Task: estimate the LDA (VWN) result for a (010)-oriented Ir1 Ti1 surface (Cmcm) (12.2 Å thin film).
Answer: electronic density of states near the Fermi level (within about 0.4 eV) 1.026 states/eV per atom

Q: What does r2SCAN+rVV10 give for Br2 Cd1 I2 Sn1 (C2/m)?
A: The V/N is 35.1 Å^3/atom.

Q: What does HSE06 hybrid DFT give for uranium oxide selenide (P4/nmm) (remark: doubtful)?
A: The electronic density of states near the Fermi level (within about 0.4 eV) is 0.009 states/eV per atom.

Q: What does r2SCAN meta-GGA give for a (11-20)-oriented La2 Sc3 surface (R-3m) (6.8 Å thin film)?
A: The ⟨dNN⟩ is 3.189 Å, the height difference between the highest and lowest nuclei in the film is 5.306 Å and the smallest interatomic separation is 3.067 Å.

Q: What does DFT (PBEsol) give for Fe2 Nb1 O9 Sr3 (P-3m1)?
A: The electronic density of states near the Fermi level (within about 0.4 eV) is 0.245 states/eV per atom, the degree of spin polarisation around EF is -37.89 % and the maximum atom-resolved spin moment is 2.713 μB.

Task: estimate the r2SCAN meta-GGA result for a (100)-oriented In4 Sn1 Te5 surface (I4/mmm) (8.8 Å thin film).
Answer: surface energy σ 0.25 J/m^2

Task: estimate the PBEsol+DMFT result for Cl substituting for Br (4-fold site) in Na2FeBr4 (Cmmm) (1 in 16).
Answer: long-time d-shell moment in the paramagnet (maximum over sites) 3.889 μB and largest instantaneous d-shell magnetic moment 3.904 μB

Q: What does SevenNet-0+D3(BJ) (machine-learned potential) give for a phosphorus atom occupying a selenium lattice site (6-fold site) in Sb2 Se2 Te1 (R3m) (on 1 of 14 sublattice sites)?
A: The substitutional energy is 0.82 eV.

Task: estimate the r2SCAN meta-GGA result for La3 Pt1 Te2 (I4/mmm).
Answer: V/N 32.7 Å^3/atom

Task: estimate the HISS result for a (010)-oriented Pb6 Se5 Te1 surface (C2/m) (19.6 Å thin film) (remark: doubtful: it includes the strain energy of another functional's geometry).
Answer: surface energy σ 0.38 J/m^2

Q: What does mBEEF give for Ag2 Al7 Ca1 Sr2 (C2/m)?
A: The electronic density of states near the Fermi level (within about 0.4 eV) is 0.378 states/eV per atom.

Task: estimate the vdW-DF3-opt1 result for a (010)-oriented Ga2 Ge2 O7 surface (P21/c) (14.6 Å thin film) (remark: doubtful: it includes the strain energy of another functional's geometry).
Answer: surface energy σ 1.08 J/m^2

Task: estimate the PET-OMAD-S (machine-learned potential) result for a neutral carbon-site vacancy (next to 4 Sn) in C1 Ge3 Si2 Sn2 (Cmm2) (32-atom supercell, elemental reference states).
Answer: E_form -1.42 eV

Q: What does r2SCAN+SOC give for a neutral bismuth interstitial in Bi2 Pd3 S2 (I213) (28-atom supercell, elemental reference states) (remark: doubtful: it includes the strain energy of another functional's geometry)?
A: The E_form is 2.98 eV.

Q: What does r2SCAN+rVV10 give for a chlorine atom occupying a sulfur lattice site in Cu1 In3 P2 S2 (P-4m2) (on 1 of 8 sublattice sites)?
A: The calculated widest DOS gap near the Fermi level EF is 0.316 eV and the calculated ε(lowest unoccupied) − ε(highest occupied) is 0.000 eV.

Q: What does SCAN+rVV10 give for a (100)-oriented Al8 Rh1 surface (I4/mmm) (16.8 Å thin film)?
A: The electronic density of states near the Fermi level (within about 0.2 eV) is 0.435 states/eV per atom.

Task: estimate the r2SCAN meta-GGA result for Ag4 Al3 Ga1 S8 (C2) (remark: doubtful).
Answer: harmonic mean of the directional hole effective masses 0.852 mₑ

Q: What does DFT (PBEsol) give for a thin (110)-oriented layer of Cu2 In1 Zr1 (thickness t ≈ 9 Å)?
A: The work function is 4.53 eV.

Q: What does DFT (PBEsol) give for a titanium atom occupying an indium lattice site in h-yttrium indate (on 1 of 6 sublattice sites)?
A: The calculated widest DOS gap near the Fermi level EF is 2.300 eV and the calculated ε(lowest unoccupied) − ε(highest occupied) is 0.000 eV.
Measurements on undoped YInO3 (P63cm) find a band gap of 3.8 eV (powder, diffuse reflectance edge).

Q: What does DFT (PBEsol) give for a (110)-oriented C2 O1 Sc8 surface (C2/m) (5.6 Å thin film)?
A: The electronic density of states near the Fermi level (within about 0.2 eV) is 1.291 states/eV per atom.

Task: estimate the r2SCAN meta-GGA result for Zr5TiN6 (C2/m).
Answer: a-axis lattice constant 5.552 Å, cell parameter along the b axis 9.625 Å and unit-cell parameter c 5.563 Å

Q: What does evGW0@r2SCAN give for neutral antisite arsenic on the aluminum sublattice in Al1 As1 Ga1 P1 (P3m1) (36 atoms/cell)?
A: The calculated widest DOS gap near the Fermi level EF is 0.989 eV and the calculated ε(lowest unoccupied) − ε(highest occupied) is 0.989 eV.

Task: estimate the r2SCAN meta-GGA result for a (11-20)-oriented Ag1 Ba2 Cu1 surface (R3m) (9.2 Å thin film).
Answer: electronic density of states near the Fermi level (within about 0.2 eV) 0.709 states/eV per atom

Task: estimate the r2SCAN+rVV10 result for neutral hydrogen in an interstitial position in Ba2 Bi1 Fe1 O6 (I4/mmm) (30 atoms/cell) (remark: not the ground state).
Answer: electronic density of states near the Fermi level (within about 0.4 eV) 0.134 states/eV per atom, degree of spin polarisation around EF 48.35 %, net magnetic moment of the simulation cell (spin only) 10.21 μB and maximum atom-resolved spin moment 3.230 μB

Task: estimate the r2SCAN meta-GGA result for a neutral phosphorus-site vacancy in As1 Ga4 N2 P1 (Pm) (32 atoms/cell).
Answer: electronic density of states near the Fermi level (within about 0.4 eV) 0.102 states/eV per atom

Task: estimate the DFT (PBEsol) result for La2CeSn3Bi6 (C2/m).
Answer: mass density 9.868 g/cm^3, ⟨dNN⟩ 3.372 Å, a-axis lattice constant 11.72 Å, cell parameter along the b axis 6.963 Å, unit-cell parameter c 8.367 Å and cell angle beta (conventional cell) 91.99 °

Task: estimate the MACE-MPA-0 (machine-learned potential) result for BaPbCu4O4 (I-4m2).
Answer: highest phonon frequency at q = 0 for the cell used in the calculation 568.8 1/cm

Q: What does HSE06 hybrid DFT give for Bi2InSbTe6 (Imm2)?
A: The electronic density of states near the Fermi level (within about 0.2 eV) is 0.472 states/eV per atom.

Task: estimate the DFT-LDA result for a sheet of CaHI (P4/nmm) (1 layer).
Answer: E_vac − E_VBM 6.69 eV

Q: What does DFT (PBEsol) give for As5 Cu6 Sr2 (I4/mmm)?
A: The electronic density of states near the Fermi level (within about 0.4 eV) is 0.310 states/eV per atom.

Q: What does r2SCAN meta-GGA give for a neutral zirconium-site vacancy (site 2 of 2) in N6 Nb1 Ti3 Zr2 (Pm) (24-atom supercell, elemental reference states)?
A: The E_form is 3.00 eV.

Task: estimate the BEEF-vdW result for a lead atom occupying a titanium lattice site (site 2 of 4) in Cr3 N7 Ti4 (I4mm) (Pb doping level: 25%) (remark: not the ground state).
Answer: electronic density of states near the Fermi level (within about 0.4 eV) 0.452 states/eV per atom, degree of spin polarisation around EF 32.05 %, net magnetic moment of the simulation cell (spin only) 7.365 μB and maximum atom-resolved spin moment 2.467 μB